How well do first-principles methods describe Ce2AuP3 (Pnma)?

Volume
- calculated, r2SCAN: 21.89 Å³/atom
- expt.: 21.90 Å³/atom (diffraction)